DFT (PBE) predicts that CdHgZn2S4 [P3m1] (-2% biaxial strain in the (0001) plane) has a conduction-band effective mass of 0.11 m_e.
DFT-LDA gives Sr2Pb2O3S [Fmm2] a conduction-band effective mass of 0.32 m_e.
DFT-LDA predicts that trigonal ZnCdSe2 [P3m1] has a conduction-band effective mass of 0.06 m_e.
GLLB-SC gives trigonal ZnMgSSe [P3m1] a conduction-band effective mass of 0.21 m_e.
DFT-LDA gives Hf2GeSiO8 [Pmmm] a conduction-band effective mass of 0.31 m_e.
DFT (r2SCAN) gives monoclinic Pb8SSe5Te2 [Pm] a conduction-band effective mass of 0.22 m_e.
RPBE predicts that ilmenite SnMgO3 has a conduction-band effective mass of 0.30 m_e.
mBJ predicts that Pb2BiNbO6 [Pmm2] has a conduction-band effective mass of 1.77 m_e.
DFT (r2SCAN) predicts that rhombohedral BiCuCl4 [R-3m] has a conduction-band effective mass of 0.95 m_e.
DFT-LDA gives GaSi2VO8 [I-4m2] a conduction-band effective mass of 2.00 m_e.
DFT (PBE) predicts that rhombohedral ZnMgSi2O6 [R3] (-3.6% strain applied along the [11-20] axis) has a conduction-band effective mass of 0.40 m_e.
DFT (PBE) predicts that tetragonal GeSc2Se2Te2 [I-4m2] (+2.25% strain applied along the [100] axis) (remark: doubtful: the gap is so narrow that the bands may be inverted) has a conduction-band effective mass of 0.34 m_e.
DFT (r2SCAN) gives rhombohedral Pt3CaSrO8 [R3m] a conduction-band effective mass of 1.58 m_e.
GFN1-xTB (tight binding) gives monoclinic SnSi5Ge6 [Cm] (-2.4% strain applied along the [100] axis) (remark: doubtful: the gap is so narrow that the bands may be inverted) a conduction-band effective mass of 0.33 m_e.
PBE+D2 gives trigonal Mo2Se3Te [P3m1] a conduction-band effective mass of 0.52 m_e.
PBE+D3(BJ) gives hexagonal Al2SeS [P-6m2] a conduction-band effective mass of 0.68 m_e.
vdW-DF-cx gives tetragonal SnZrSr2O6 [I4/m] (biaxial ε∥ = +2.25%, (001) plane) a conduction-band effective mass of 0.49 m_e.
PBE+D3(BJ) predicts that trigonal PtSnS4 [P3m1] has a conduction-band effective mass of 0.55 m_e.
AM05 predicts that tetragonal Al2InGaN4 [P4/mmm] has a conduction-band effective mass of 0.26 m_e.
GFN1-xTB (tight binding) predicts that orthorhombic GeSi15 [Amm2] (biaxial ε∥ = +0.5%, (010) plane) has a conduction-band effective mass of 0.35 m_e.
vdW-DF-cx gives MgZnO2 [Cm] a conduction-band effective mass of 0.26 m_e.
optB86b-vdW gives a 2D slab of ZrHf2S2Se4 (remark: doubtful) a conduction-band effective mass of 0.42 m_e.
GFN1-xTB (tight binding) gives hexagonal BP [P-6m2] (remark: doubtful) a conduction-band effective mass of 0.73 m_e. As measured, BP (zincblende, F-43m) has an electron mass of 0.67 m_e (300 K).
DFT (PBEsol) predicts that SnGeO2 [P4mm] has a conduction-band effective mass of 0.25 m_e.
DFT (r2SCAN) gives Li4ZrCO6 [C2] a conduction-band effective mass of 1.51 m_e.
DFT (r2SCAN) predicts that a 2D slab of HSnPO3 (+0.75% in-plane uniaxial strain perpendicular to the shortest lattice vector) has a conduction-band effective mass of 1.53 m_e.
DFT (PBEsol) gives MnTe [Cmc21] (remark: doubtful) a conduction-band effective mass of 1.03 m_e.
DFT-LDA predicts that orthorhombic ZnPbMgS3 [Imm2] has a conduction-band effective mass of 0.32 m_e.
DFT (r2SCAN) gives monoclinic SiGe5N8 [Cc] (biaxial ε∥ = -0.8%, (001) plane) a conduction-band effective mass of 0.31 m_e.
DFT (PBE) gives GaAl2PAs2 [Cm] (remark: doubtful) a conduction-band effective mass of 0.35 m_e.
PW91 predicts that rhombohedral TiBaO3 (+1.5% strain applied along the [0001] axis) has a conduction-band effective mass of 1.10 m_e. Experimentally, unstrained TiBaO3 (phase not stated) has an electron mass of 10 m_e (smallest effective mass, slightly oxygen-deficient).
DFT (PBEsol) gives defect chalcopyrite Ga2CdSe4 (+4.5% biaxial (001) strain at constant perpendicular cell length) a conduction-band effective mass of 0.13 m_e. As measured, unstrained Ga2CdSe4 (I-4) has an electron mass of 0.14 m_e (single crystal, 13 K, analysis of measured exciton spectra).